Simulation summary

According to DFT-PBEsol, Ag₂CdPbS₄ in #121 has an elastic tensor component C44 of 21.50 GPa, a Poisson's ratio from the Hill-averaged bulk and shear moduli of 0.391, a vL (polycrystal) of 3.720 km s⁻¹, a transverse sound velocity vt of the polycrystalline aggregate of 1.573 km s⁻¹ and a θD from elastic constants of 182.2 K.
At the PET-MAD-S 1.6+D3(BJ) (machine-learned potential) level, CsSrH2F in P4/mmm shows an elastic tensor component C44 of 14.15 GPa, a Poisson's ratio from the Hill-averaged bulk and shear moduli of 0.216, a vL (polycrystal) of 3.755 km s⁻¹, a transverse sound velocity vt of the polycrystalline aggregate of 2.260 km s⁻¹ and a θD from elastic constants of 265.7 K.
According to rVV10, Au₂F₈Mg in #12 (-4.5% biaxial (001) strain at constant perpendicular cell length) has a strain energy per atom of 30.23 meV per atom and a mean in-plane stress (negative in compression) of -8.829 GPa.
According to DFT-PBEsol, Ag₂Br₆PbSn in #8 (biaxial ε∥ = +1%, (001) plane) has a ⟨ε∞⟩ of 4.690 and a directionally averaged long-wavelength refractive index of 2.166.
At the DFT-r2SCAN level, GaNi₆Si in #123 shows a formation energy of -0.36 eV/atom.
According to PET-OMAD-S (machine-learned potential), BeCaHP in #156 has an elastic tensor component C44 of 58.00 GPa, a Poisson's ratio from the Hill-averaged bulk and shear moduli of 0.195, a vL (polycrystal) of 7.421 km s⁻¹, a transverse sound velocity vt of the polycrystalline aggregate of 4.567 km s⁻¹ and a θD from elastic constants of 636.5 K.
At the DFT-PBEsol level, AuIr₂Sc₄ in #166 shows a bulk modulus B0 of 129 GPa.
At the SCAN+rVV10 level, CdNa₂Se₂SiTe₂ in #5 (remark: doubtful: it includes the strain energy of another functional's geometry) shows a formation energy of -0.68 eV/atom.
At the DFT-HSE06 level, F₆FeLi in #149 (with the lattice vectors of LiRuF₆) shows a calculated energy gap of 4.00 eV.
According to DFT-r2SCAN, BaNbO₈P₂ in #12 (+2.25% strain along [100], no Poisson relaxation) (remark: without LO-TO splitting) has a highest Γ-point phonon frequency of 1180 1/cm.
At the DFT-HSE06 level, MgRuIrAl in F-43m shows an elastic tensor component C44 of 107.7 GPa, a Poisson's ratio from the Hill-averaged bulk and shear moduli of 0.277, a vL (polycrystal) of 5.626 km s⁻¹, a transverse sound velocity vt of the polycrystalline aggregate of 3.125 km s⁻¹ and a θD from elastic constants of 431.6 K.
According to DFT-HSE06, LaO₄Y in #1 (biaxial ε∥ = +1.5%, (010) plane) has a calculated energy gap of 4.35 eV.
According to DFT (LDA), BBe₂F₂KO₃ in #155 has a calculated direct gap Eg,dir of 5.927 eV. Experiment gives BBe2F2KO3 (R32) an optical gap of 9.7 eV (7 K, lowest).
According to DFT-HSE06, CoMnNiPt in #47 (biaxial ε∥ = -1.5%, (001) plane) has a density of states within about 0.2 eV of the Fermi energy of 0.254 states/eV per atom, a spin polarization near the Fermi level of -38.62 %, a max. atomic spin moment ms of 4.207 Bohr magnetons, a strain energy per atom of 3.140 meV per atom and a mean in-plane stress (negative in compression) of -2.292 GPa.
At the rVV10 level, Pt₂Se₄Te₂Ti in #164 (+2% strain along [112̄0], no Poisson relaxation) shows a lowest optical-branch frequency at the BZ center (negative for an imaginary mode) of 23.23 1/cm.
According to DFT-PBEsol, H4CuO2Br2 in C2/m (remark: not the ground state) has a formation energy of -0.82 eV/atom.
At the DFT-PBEsol level, ScCu4In in F-43m (+2.4% uniaxial strain along [001]) shows a lowest optical-branch frequency at the BZ center (negative for an imaginary mode) of 101.6 1/cm.
At the DFT (LDA) level, PtRu₂ in #139 shows a density of states within about 0.2 eV of the Fermi energy of 0.890 states/eV per atom and a Fermi velocity averaged over the Fermi surface of 5.357 10⁵ m/s.
At the DFT-PBEsol level, HfO₂ in #29 (-1.5% strain applied along the [001] axis) (remark: without LO-TO splitting) shows a highest Γ-point phonon frequency of 738 1/cm. Experiment gives unstrained HfO2 (P21/c) a highest zone-centre phonon of 773 cm⁻¹ (Raman scattering).
At the DFT-PBEsol level, Pb₃S₄Sn in #166 (biaxial ε∥ = +1.2%, (0001) plane) shows a cell volume per atom of 25.4 Å³/atom.
At the optPBE-vdW level, L10 FeNi in #123 (+1.5% strain applied along the [100] axis) (remark: without LO-TO splitting) shows a highest Γ-point phonon frequency of 279 1/cm.
According to DFT-PBEsol, AgIn₂NaSe₃Te in #1 has a directional harmonic mean hole mass ⟨1/mh*⟩⁻¹ of 0.216 mₑ, a Voigt–Reuss–Hill shear modulus of 9.70 GPa, an isotropic Young's modulus in the Voigt–Reuss–Hill (VRH) scheme of 26.13 GPa, a maximum zone-centre vibrational frequency of the computational cell of 214.1 1/cm, a Poisson's ratio from the Hill-averaged bulk and shear moduli of 0.347 and a vL (polycrystal) of 2.868 km s⁻¹.
At the DFT-PBEsol level, NiSiV in #74 shows a calculated energy gap of 0.00 eV.
According to PET-OMAD-S (machine-learned potential), AgCuAl2S4 in I-4 has a cell volume per atom of 19.3 Å³/atom.